Simulation summary

formula & space group & system & functional & result & measured \\
\hline
InBr & Cmcm & - & a calculation of masses (PBEsol's bands fitted to HSE06's, with spin-orbit coupling) & m*$_{DOS}$,e (HSE06) 0.38 m_0; m$_{e}$* (HSE06, lightest direction) 0.14 m_0; smallest HSE06 direct gap between the first and second conduction bands near the band edge 1.36 eV; assured DOS mass m$_{d}$* for electrons from HSE06 0.38 m_0; HSE06-calculated limited DOS effective mass of electrons 0.38 m_0 & - \\
gallium & Imma & - & r2SCAN & heat of formation 0.12 eV atom⁻¹ & - \\
BaNi$_{2}$Ge$_{2}$ & Pnma & - & r2SCAN & heat of formation -0.53 eV atom⁻¹ & - \\
Cs$_{2}$LiVO$_{4}$ & Pmn2$_{1}$ & - & r2SCAN & atomic volume 18.4 Å³ per atom & Cs2LiVO4 (Cmc21): volume = 19.02 Å³/atom (diffraction) \\
BaMg$_{4}$Si$_{2}$H$_{2}$ & P4$_{2}$/mnm & - & r2SCAN & net magnetic moment μ 0.00 Bohr magnetons per atom & - \\
Zr$_{2}$Co$_{3}$Ni & R$\bar{3}$m & - & r2SCAN & net magnetic moment μ 0.55 Bohr magnetons per atom & - \\
barium oxychloride & P6$_{3}$mc & - & r²SCAN+rVV10 & static dielectric constant ε$_{0}$ 7.6 & - \\
strontium hydride & P4$_{2}$/mnm & - & HSE06 & net magnetic moment μ 0.00 Bohr magnetons per atom & - \\
KGeAs & P63mc & - & r²SCAN+rVV10 & net magnetic moment μ 0.00 Bohr magnetons per atom & - \\
chalcopyrite CdSiAs2 & I-42d & start: r²SCAN & G0W0@r²SCAN & G0W0-corrected r2SCAN minimum direct band gap 1.57 eV; difference between the direct and fundamental band gaps (G0W0 from r2SCAN) 0.00 eV & band gap = 1.55 eV (chalcopyrite, 298 K, direct) \\
HfMn$_{2}$B$_{4}$ & Immm & - & r2SCAN & maximum local magnetic moment 2.45 μ_B; magnetization 0.87 T; abs(P(E$_{F}$)) 6 %; energy by which FM order is favored over the best competing order 16 meV per magnetic atom & - \\
Th$_{2}$Pb & I4/mmm & - & r2SCAN & atomic volume 32.1 Å³ per atom & - \\
TcP & P6$_{3}$/mmc & - & r2SCAN & atomic volume 14.0 Å³ per atom & - \\
Ba2SnI6 & P-3 & - & r²SCAN+rVV10 & density ρ 5.27 g/cc; energy above the lowest-energy combination of other phases 15 meV per atom; cohesive energy (E$_{coh}$) 3.40 eV atom⁻¹ & - \\
CsGa$_{2}$SbSe$_{2}$ & P$\bar{4}$m2 & - & r²SCAN+rVV10 & net magnetic moment μ 0.00 Bohr magnetons per atom & - \\
Ca$_{2}$YH$_{2}$F$_{5}$ & P3m1 & - & r2SCAN & net magnetic moment μ 0.00 Bohr magnetons per atom & - \\
Hf$_{3}$CdC & Pm$\bar{3}$m & - & phonons alone in PBEsol, at 300 K & electron MFP at room temperature 5.8 nm & - \\
chromium arsenate & Cmmm & - & r2SCAN & heat of formation -1.78 eV atom⁻¹ & CrAsO4 (phase not stated): formation enthalpy = -1062.1 kJ/mol (298.15 K) \\
Pd3P2S8 & P-3m1 & - & r2SCAN & heat of formation -0.40 eV atom⁻¹ & - \\
LaMgRhIn4 & P4/mmm & - & PBEsol & electrical resistivity of a square nanowire 8 nm wide at room temperature 28.5 μΩ·cm & - \\
Ca$_{3}$MgPd$_{2}$Cd$_{4}$ & P4/mbm & - & r2SCAN & atomic volume 23.0 Å³ per atom & - \\
K2P3 & Fmmm & - & PBEsol & PBEsol thermal expansion mode cancellation ratio −α$_{neg}$/α$_{pos}$ at room temperature 1 %; adiabatic compression heating coefficient at room temperature calculated with PBEsol 24.5 K/GPa & - \\
K$_{4}$P$_{2}$S$_{6}$ & C2/m & - & r2SCAN & density ρ 1.93 g/cc; energy above the lowest-energy combination of other phases 29 meV per atom; cohesive energy (E$_{coh}$) 3.42 eV atom⁻¹ & - \\
EuCl$_{9}$ & P1 & - & r²SCAN+rVV10 & atomic volume 27.7 Å³ per atom & - \\